triclinic Mg7Ni4V4O17 (space group P-1); HSE06 hybrid DFT; calculated E_g^dir 2.89 eV; ρ 4.71 g/cc; decomposition energy ΔE_d (compound minus competing phases) 59 meV/atom
Na2Ba2YB3N6 (space group Fmmm); HSE06 hybrid DFT; calculated E_g^dir 3.05 eV; calculated band gap with SOC 2.87 eV; ρ 4.09 g/cc; decomposition energy ΔE_d (compound minus competing phases) 81 meV/atom
hexagonal Li7Ag2As3 (space group P63/mcm); HSE06 hybrid DFT; calculated E_g^dir 0.21 eV; calculated band gap with SOC 0.14 eV
tetragonal CaBiOBr2F (space group P4/nmm); HSE06 hybrid DFT; calculated E_g^dir 3.65 eV
triclinic Zn3V2O8 (zinc orthovanadate) (space group P-1); r2SCAN meta-GGA; calculated E_g^dir 2.94 eV; vs experiment: Zn3V2O8 (Cmce): band gap 2.96 eV (powder, UV-vis absorption edge with integrating sphere)
Ca4CuB3N6 (space group Im-3m); HSE06 hybrid DFT; calculated E_g^dir 2.46 eV
Se4N4 (space group C2/c); HSE06 hybrid DFT; calculated E_g^dir 2.74 eV
rhombohedral AuScO2 (space group R-3m); HSE06 hybrid DFT; calculated E_g^dir 2.95 eV; calculated band gap with SOC 2.69 eV; ρ 8.23 g/cc; decomposition energy ΔE_d (compound minus competing phases) 18 meV/atom
hexagonal zinc metatitanate; r²SCAN+U; calculated E_g^dir 3.59 eV; vs experiment: band gap 3.1 eV
trigonal Sr2SnS3 (space group P-3m1); HSE06+D3; calculated E_g^dir 2.23 eV; calculated band gap with SOC 2.19 eV; ρ 4.23 g/cc; decomposition energy ΔE_d (compound minus competing phases) 69 meV/atom
FeTiTe (space group F-43m); HSE06 hybrid DFT; calculated E_g^dir 2.64 eV
monoclinic Cs2SnTe3 (space group C2/m); HSE06 hybrid DFT; calculated E_g^dir 1.73 eV; calculated band gap with SOC 1.51 eV
rhombohedral ScZnPO (space group R-3m); HSE06 hybrid DFT; calculated E_g^dir 1.65 eV
triclinic LiSc2Ti2N5 (space group P-1); HSE06 hybrid DFT; calculated E_g^dir 2.30 eV; ρ 4.32 g/cc
rhombohedral MgHfF6 (space group R-3); HSE06 hybrid DFT; calculated E_g^dir 9.91 eV
monoclinic Na3MgP2O6N (space group P21), spin-unpolarized; r²SCAN+rVV10; calculated E_g^dir 4.69 eV